Calculated properties

ordered Mg₀.₅Cd₀.₅SiP₂ (#82), -2.4% biaxial strain in the (001) plane by WC → computed band gap 1.60 eV
La₃Ni₂Au (#123), on the lattice of Y3Ni2Au by DFT (PBEsol) → density of states within about 0.2 eV of the Fermi level 1.002 states/eV per atom
Ti4CoPd (Cmmm) by PET-OMat-S (machine-learned potential) (remark: without LO-TO splitting) → top optical phonon 308 cm⁻¹
NaLiAg2HfS4 (P-42m) by MACE-MPA-0 (machine-learned potential) → energy of formation -0.97 eV per atom
ordered Mg₀.₈Zn₀.₂S (#166) by DFT (PBEsol) → hole mass (harmonic mean over directions) 0.860 m_e, shear modulus (Hill average) 51.32 GPa, Young's modulus (Hill average) 127.3 GPa, elastic constant C11 151.5 GPa, elastic constant C12 48.97 GPa
AgCuHgSiSe₄ (#82) by HSE06 hybrid DFT → computed band gap 0.84 eV
ordered Ba₀.₅Ca₀.₅AuP (#164) by r2SCAN meta-GGA → volume 23.1 Å³ per atom
C₃BrN (#11), at 2 GPa by r2SCAN+D3(BJ) → lowest optical phonon at the zone centre (negative if imaginary) 54.57 cm⁻¹
Rb₅NaH₆ (#189) by DFT (PBEsol) → static permittivity 15.2
beta-BaZrP₂O₈ by DFT (PBEsol) → energy of formation -2.91 eV per atom
WZ InP, +1.5% uniaxial strain along [1-100] by HSE06 hybrid DFT → computed smallest direct gap 1.388 eV, energy relative to the unstrained cell 1.620 meV/atom, uniaxial stress, positive in tension 1.405 GPa [experiment: InP (P63mc): band gap 1.42 eV (nanostructure, 300 K, photoluminescence)]
ordered In₀.₇₅Al₀.₂₅Sb₀.₇₅As₀.₂₅ (#8), -0.5% uniaxial strain along [100] by r2SCAN meta-GGA → volume 31.8 Å³ per atom
LaPdAg₂ (#160) by optB88-vdW → volume 22.5 Å³ per atom
CaLa2Cu (P4/mmm) by WC → volume 31.1 Å³ per atom
FrPtH₂ (#63) by PET-MAD-S 1.6 (machine-learned potential) → lowest optical phonon at the zone centre (negative if imaginary) 41.03 cm⁻¹
MgGeP₂O₈ (#12) by HSE06 hybrid DFT → volume 10.6 Å³ per atom
BaSrGeSe₄ (#6) by GLLB-SC → hole mass (harmonic mean over directions) 0.502 m_e
ScHfTi2P2 (I4mm) by DFT (PBEsol) → volume 15.8 Å³ per atom
Ta₆As₅P (#189) by r2SCAN meta-GGA → energy of formation -0.70 eV per atom
Rb₄HClBr₂ (#10) by SOGGA (remark: doubtful) → hole mass (harmonic mean over directions) 4.003 m_e
ordered In₀.₆Ga₀.₄As₀.₂Sb₀.₈ (#160) by r2SCAN meta-GGA → lattice constant a 4.456 Å, lattice constant c 54.63 Å, density 5.546 g/cm³, mean distance to the nearest neighbour 2.668 Å
Ba₂CaB₂O₆ (#166) by HSE06 hybrid DFT → computed smallest direct gap 6.004 eV
ordered Sc₀.₂₅In₀.₅Al₀.₂₅N (#38), at 15 GPa by r2SCAN+rVV10 → computed smallest direct gap 1.996 eV
WC-type ZrTe by TM → energy of formation -1.05 eV per atom